First-principles data

## SrPbMgH6 (space group P3m1), +1.2% shear strain between [0001] and [1-100]
WC results
calculated smallest direct gap: 1.977 eV

## CrCuO$_{4}$ (space group Cmcm, no. 63), uniaxially strained by +1.6% along [100]
DFT (r2SCAN) results
remark: doubtful: this method may have relaxed the cell to another structure than the given one
lattice parameter along the a axis: 5.597 Å
cell parameter along the b axis: 8.019 Å
c-axis length: 6.232 Å
volumetric mass density: 4.264 g/cm^3
experiment: CrCuO4 (CrVO4 structure type, orthorhombic, Cmcm): a = 5.439, b = 8.972, c = 5.89 Å (300 K, Cmcm setting, x-ray powder diffraction, on the paper's own axes)

## SnGeSi$_{4}$C$_{4}$ (space group Cm, no. 8), (010)-plane biaxial strain: -3.6%
hybrid DFT (HSE06) results
density of states within about 0.2 eV of the Fermi energy: 0.035 states/eV per atom

## Ba2AgLiTe2F2 (space group P-4m2), +4.5% shear strain between [001] and [100]
SevenNet-l3i5 (machine-learned potential) results
elastic strain energy: 3.000 meV per atom
shearing stress: 0.834 GPa

## MoZrV2Se8 (space group P2/m), at 1 GPa
r²SCAN+D3(BJ) results
density of states within about 0.4 eV of the Fermi energy: 0.527 states/eV per atom
electron spin polarization in an energy window around E$_{F}$: 56.14 %
maximum atom-resolved spin moment: 1.409 Bohr magnetons

## SnSi$_{3}$O$_{6}$ (space group R3, no. 146), R3 site ordering, fraction of unlike pairs = 50%
vdW-DF-cx results
remark: doubtful: it includes the strain energy of another functional's geometry
energy relative to the R3 ordering with 46% unlike pairs: -231.2 meV per atom

## Al7PAs4Sb2 (space group R3m)
B3LYP results
calculated band gap E$_{g}$: 1.7 eV

## AuAg2Te2 (space group C2/m), +2.4% biaxial strain in the (010) plane
PET-MAD-S 1.6 (machine-learned potential) results
volume per atom: 26 Å3/atom